Computed values

Task: estimate the vdW-DF3-opt1 result for body-centered cubic Na (-2.25% biaxial strain in the (111) plane) (remark: doubtful: the k-mesh, or the interpolation on it, may be too coarse).
Answer: strain-induced change in total energy 1.516 meV atom⁻¹

Q: What does HSE06 give for MoVCu2Ge4 (#99) (remark: doubtful: it includes the strain energy of another functional's geometry)?
A: The heat of formation is -0.08 eV atom⁻¹.

Task: estimate the PBEsol+SOC result for In2Al2Sb3As (R3m).
Answer: lowest q = 0 optical phonon frequency ν_opt (minus sign if imaginary) 30.37 cm⁻¹

As measured, Zr3Sn (Pm-3n) has a volume of 22.31 Å³/atom (diffraction).
Q: What does LDA give for Zr3Sn (#221)?
A: The atomic volume is 20.9 Å3/atom.

Task: estimate the HSE06+D3(BJ) result for Mo3S3Se2Te (#8).
Answer: calculated direct gap E_g,dir 1.711 eV, harmonic average of the effective mass of holes over crystal directions 0.770 m_e, Hill shear modulus 49.31 GPa, aggregate Young's modulus Y (VRH) 119.3 GPa and Poisson's ratio (Voigt–Reuss–Hill average) 0.209

Task: estimate the r2SCAN result for ScZn3GaO6 (R3m).
Answer: harmonic average of the effective mass of holes over crystal directions 1.152 m_e

Q: What does r2SCAN give for Mg3ZnS2Te2 (#160)?
A: The average electron effective mass is 0.23 m_e.

Task: estimate the HSE06 result for YB (#166) (remark: without LO-TO splitting).
Answer: highest phonon wavenumber at q = 0 (without LO–TO splitting) 667 cm⁻¹